{"compound": "HgMoO4", "space_group": "C2/c", "system": "-1.2% biaxial strain in the (100) plane", "method": "r²SCAN", "lattice constant b [Å]": 6.062, "lattice constant c [Å]": 5.077, "density [g/cm³]": 7.354, "mean distance to the nearest neighbour [Å]": 1.845, "shortest distance from Mo to its first shell of neighbours [Å]": 1.723, "longest distance from Mo to its first shell of neighbours [Å]": 1.931, "experiment": "HgMoO4 (C2/c): a = 11.282, b = 6.055, c = 5.154 Å (structure determination, on the paper's own axes)"}
{"compound": "AlB2-type TiB2", "system": "-0.75% uniaxial strain along [11-20]", "method": "MS1", "volume [Å³ per atom]": 9, "experiment": "unstrained TiB2 (P6/mmm): volume 8.59 Å³/atom (diffraction)"}
{"compound": "CaAl2Ga4", "space_group": "#139", "method": "PET-MAD-S 1.6 (machine-learned potential)", "lowest optical phonon at the zone centre (negative if imaginary) [cm⁻¹]": 27.76}
{"compound": "MnP-type PtGe", "space_group": "Pnma", "system": "-0.75% biaxial strain in the (100) plane", "method": "SevenNet-0 (machine-learned potential)", "volume [Å³ per atom]": 17, "experiment": "unstrained PtGe (Pnma): volume 16.08 Å³/atom (diffraction)"}
{"compound": "BeCdHgSe3", "space_group": "#8", "method": "r²SCAN", "calculated band gap [eV]": 1.0}
{"compound": "Au4Zn", "space_group": "#139", "method": "PBEsol", "formation energy [eV per atom]": -0.1}
{"compound": "Zr4CN2O", "space_group": "#10", "method": "PBEsol", "remark": "without LO-TO splitting", "highest zone-center phonon [cm⁻¹]": 611}
{"compound": "CrMo3Ru2", "space_group": "R-3m", "system": "-1.2% biaxial strain in the (11-20) plane", "method": "TM", "volume [Å³ per atom]": 14}
{"compound": "CaSiTeO6", "space_group": "#188", "system": "+3% uniaxial strain along [0001]", "method": "HSE06+BSE", "binding energy of the lowest direct exciton [eV]": 1.186, "energy of the lowest bright exciton [eV]": 4.713, "refractive index at 589 nm with excitons": 1.884}
{"compound": "ordered Cd0.5Mg0.5S", "space_group": "#31", "system": "+1.2% uniaxial strain along [001]", "method": "r2SCAN+D3(BJ)-ATM", "energy relative to the unstrained cell [meV/atom]": 0.310, "uniaxial stress, positive in tension [GPa]": 0.358}
{"compound": "cubic ZnS", "system": "-3% uniaxial strain along [001]", "method": "Stillinger-Weber (force field)", "volume [Å³ per atom]": 20, "experiment": "unstrained ZnS (F-43m): volume 19.78 Å³/atom (diffraction)"}
{"compound": "TaNb3Pt4", "space_group": "Fmm2", "method": "PBEsol", "longitudinal speed of sound in a polycrystal [km/s]": 5.086, "transverse speed of sound in a polycrystal [km/s]": 2.728, "elastic Debye temperature [K]": 360.6}